In3Co2 in P-3m1 by PBEsol => formation energy per atom 0.0 eV atom⁻¹
CuFeN in P4/nmm by r2SCAN (remark: doubtful) => elastic stiffness coefficient c44 46.97 GPa, Hill-averaged Poisson ratio 0.322, polycrystalline longitudinal elastic wave velocity v_l 5.904 km/s, v_t (polycrystal) 3.024 km/s, Debye temperature Θ_D from the average sound velocity 462.9 K
Pt6Ge2S in P-62m by r2SCAN => D(E) averaged from about 0.2 eV below to about 0.2 eV above E_F 0.304 states/eV per atom
AlBNP in P3m1, -2% strain applied along the [1-100] axis by r2SCAN => cell volume per atom 11 Å³ per atom
AlMgSr in P4/nmm by HSE06 => bulk modulus B_0 32 GPa
Eu2O2Se in P-3m1, -3% uniaxial deformation along [11-20], cell otherwise fixed by PBEsol+SOC => D(E) averaged from about 0.2 eV below to about 0.2 eV above E_F 1.748 states/eV per atom, largest atomic spin magnetic moment 6.050 μB, largest absolute orbital contribution to an atom's magnetic moment 0.944 μB
RhMoTaTi in F-43m by PBEsol => orientationally averaged unscreened plasma frequency 4.032 eV, orientation-averaged ρλ product 15.71 10⁻¹⁶ Ω m², Hill-averaged Poisson ratio 0.303, polycrystalline longitudinal elastic wave velocity v_l 5.660 km/s, v_t (polycrystal) 3.007 km/s, Debye temperature Θ_D from the average sound velocity 402.8 K
β-As2Te3 in R-3m by r²SCAN+rVV10 => cell volume per atom 28 Å³ per atom; vs experiment: As2Te3 (C2/m): volume = 28.25 Å³/atom (diffraction)
Al2GaIn3N6 in P3m1, under biaxial strain of +2.4% in the (0001) plane by HSE06 (remark: without LO-TO splitting) => ω_max(Γ) 796 1/cm
NbInO4 in I41md by PBEsol => calculated band gap 2.2 eV
GaAl2PAs2 in P3m1, at 2 GPa by HLE17 => calculated minimum direct band gap 1.861 eV
ordered AlP0.25As0.75 in Amm2 by SCAN => electron effective mass 0.31 mₑ
Sn2La2S3OCl2 in Pm, with the lattice vectors of La2Pb2S3OCl2 by r2SCAN => lowest Γ-point phonon frequency excluding acoustic modes (imaginary reported as negative) 31.91 1/cm, average ε_∞ 4.554, directionally averaged long-wavelength refractive index 2.134
AuCa2 in I4/mmm by HSE06 (remark: doubtful: it includes the strain energy of another functional's geometry) => formation energy per atom -0.5 eV atom⁻¹
VRhSn in F-43m by PBEsol => cell volume per atom 18 Å³ per atom
MnZr3O in Pm-3m by PBEsol+SOC => magnetic moment 0.6 μB per atom
CaC2N2Se2 in C2/c, +1.2% strain applied along the [010] axis by HSE06 => calculated minimum direct band gap 4.158 eV
CrZnF6 in R-3, +2.4% strain applied along the [0001] axis by PBEsol+U => magnetic moment 0.2 μB per atom
MoGeSi in Fdd2 by HSE06 => D(E) averaged from about 0.2 eV below to about 0.2 eV above E_F 0.066 states/eV per atom
Ni2HfSi2 in I4/mmm, +1% strain applied along the [001] axis by revTPSS => cell volume per atom 13 Å³ per atom
Ni4W in I4/m by r2SCAN => bulk resistivity × MFP, c direction 8.682 10⁻¹⁶ Ω m²
In3GaAs3Sb in Pmm2 by HSE06 => lowest Γ-point phonon frequency excluding acoustic modes (imaginary reported as negative) 44.48 1/cm
InAu3Zr4 in P4/mmm by LDA => cell volume per atom 19 Å³ per atom
Cu4BP in P4/mmm by SevenNet-l3i5 (machine-learned potential) => G_VRH 48.98 GPa, Young's modulus (Voigt–Reuss–Hill average) 132.8 GPa, elastic stiffness coefficient c11 212.3 GPa, elastic stiffness coefficient c12 130.7 GPa, elastic stiffness coefficient c13 124.4 GPa, elastic stiffness coefficient c33 202.1 GPa